crystal  symmetry  system  experimental value  method  remark  result
Dy1 In1 Se2  R-3m  -  -  optB88-vdW+U  -  D(E) averaged from about 0.2 eV below to about 0.2 eV above E_F 1.491 states/eV per atom; Fermi-surface average of v_F 1.380 10⁵ m/s; spin polarization near the Fermi level -75.93 %; largest on-site spin moment 4.499 Bohr magnetons
KTiSe2  C2/c  on the lattice of RbTiSe2  -  DFT (r2SCAN)  doubtful  m_h* (harmonic average over directions) 3.648 m_0
Al4 Ge1 O4  Cmc2_1  -  -  hybrid DFT (HSE06)  -  lattice parameter along the a axis 6.208 Å; b lattice parameter 9.046 Å; c lattice constant 9.992 Å; theoretical density 2.894 g/cc; mean nearest-neighbour (NN) spacing 1.858 Å
Cl6 Rb1 Ta1  R-3m  -  -  HSEsol  -  theoretical smallest valence-to-conduction band gap at the same k-point 4.009 eV
H4 O2 S1 Se1 Sn2  Pc  -  -  HSE06+BSE  -  electron–hole binding energy of the lowest direct excitonic state 0.572 eV; n at 589 nm including e–h interaction 2.417
Ge2 Si7 Sn3  P3m1  under biaxial strain of -2% in the (11-20) plane  -  DFT (r2SCAN)  -  energy difference ΔE with respect to the unstrained lattice 10.28 meV per atom; avg. in-plane stress (+ = tension) -3.497 GPa
FeB-type hafnium monosilicide  -  -  formation enthalpy = -34 kcal/mol (298 K, listed as formation energy)  rSCAN  doubtful: it includes the strain energy of another functional's geometry  E_form -0.87 eV atom⁻¹
strontium aluminum niobate  Fm-3m  under biaxial strain of -3% in the (001) plane  -  M06-2X  -  theoretical bandgap energy 7.90 eV
Ag1 Nb1 Ru2  P4/mmm  -  -  SCAN+rVV10  -  D(E) averaged from about 0.2 eV below to about 0.2 eV above E_F 0.760 states/eV per atom; Fermi-surface average of v_F 4.037 10⁵ m/s
Fe1 Ni1  Pm-3m  -  -  vdW-DF-cx  -  E_form 0.11 eV atom⁻¹
L21 CrCo2Ge  -  under biaxial strain of -4.5% in the (110) plane  -  PET-OMat-S (machine-learned potential)  -  energy difference ΔE with respect to the unstrained lattice 62.84 meV per atom; avg. in-plane stress (+ = tension) -20.66 GPa
C2 W1  R-3m  -  -  PET-OMat-S (machine-learned potential)  -  volume per atom 8.7 Å³ per atom
Nb1 O12 P6  R-3  under biaxial strain of +1.2% in the (0001) plane  -  r2SCAN+D3(BJ)  -  lattice parameter along the a axis 10.26 Å; c lattice constant 9.185 Å; theoretical density 2.801 g/cc; mean nearest-neighbour (NN) spacing 1.632 Å; shortest P nearest-neighbour distance 1.593 Å; longest center-to-vertex distance in the P coordination polyhedron 1.653 Å
C2 Cd1 Fe1 O6  R-3  treated as non-magnetic  -  r2SCAN+rVV10  -  theoretical bandgap energy 1.86 eV
Cr2 N4 Nb1 Ti1  P2/m  parallel magnetic moments  -  DFT (LDA)  -  D(E) averaged from about 0.4 eV below to about 0.4 eV above E_F 0.528 states/eV per atom; spin polarization near the Fermi level 2.73 %; largest on-site spin moment 1.852 Bohr magnetons
Ba4 Pd1  Pm-3m  -  -  DFT (PBEsol)  -  E_form -0.22 eV atom⁻¹
V2Mn3Au  P63/mmc  -  -  DFT (PBEsol)  -  E_form 0.04 eV atom⁻¹
Al3 As1 In2 P4  R3m  -  -  revTPSS  doubtful: it includes the strain energy of another functional's geometry  E_form -0.37 eV atom⁻¹
Bi1 Rh3 Zn2  P-3m1  -  -  DFT (r2SCAN)  -  E_form -0.25 eV atom⁻¹
Cd1 Hg2 Mg2 Te5  F222  -  -  hybrid DFT (HSE06)  -  volume per atom 34.7 Å³ per atom
zinc molybdate  I4_1/a  -  ZnMoO4 (wolframite, P2/c): band gap = 3.22 eV  WC  -  theoretical smallest valence-to-conduction band gap at the same k-point 1.758 eV
Ta8 W1  I4/mmm  -  -  MS-PBEl  -  D(E) averaged from about 0.2 eV below to about 0.2 eV above E_F 1.201 states/eV per atom
In2 O5 Si1  Pnma  fixed Y2SiO5 cell  -  DFT (PBEsol)  doubtful  m_h* (harmonic average over directions) 3.871 m_0
Al4 Ge1 Mn4 Si3  I4mm  moments aligned ferromagnetically  -  DFT (PBEsol)  -  magnetic moment 0.53 μB/atom
Al1 H5 Na2  P4/mmm  under biaxial strain of +1.2% in the (110) plane  -  HSE06+BSE  -  median optical transition energy E_med 5.433 eV
Ge2 Hf1 O8 Ti1  Imm2  under biaxial strain of -0.75% in the (001) plane  -  hybrid DFT (HSE06)  -  theoretical bandgap energy 3.47 eV
Mn1 O8 Sc2 Te1  Cmmm  moments aligned ferromagnetically  -  DFT (PBEsol)  -  threshold energy for strong absorption (10 per micrometer) 2.469 eV; optical constant n at 589 nm 2.848; optical constant k at λ = 589 nm 0.232; optical constant n at 193 nm 1.828
La2 S1 Sb1  Imma  -  -  DFT (r2SCAN)  -  theoretical bandgap energy 0.00 eV
Mg3Pt2In2  R-3m  -  -  DFT (r2SCAN)  -  volume per atom 19.2 Å³ per atom
Ni1 W1  Pmma  -  -  PET-OMat-S (machine-learned potential)  -  E_form 0.04 eV atom⁻¹
lanthanum  I4/mmm  -  La (Fm-3m): volume = 37.13 Å³/atom (diffraction)  DFT (LDA)  -  volume per atom 32.1 Å³ per atom
Ge1 O2 S2 Sr2  C2/m  -  -  DFT (r2SCAN)  -  ⟨d_NN⟩ (Ge site, 2-fold coordination) 1.775 Å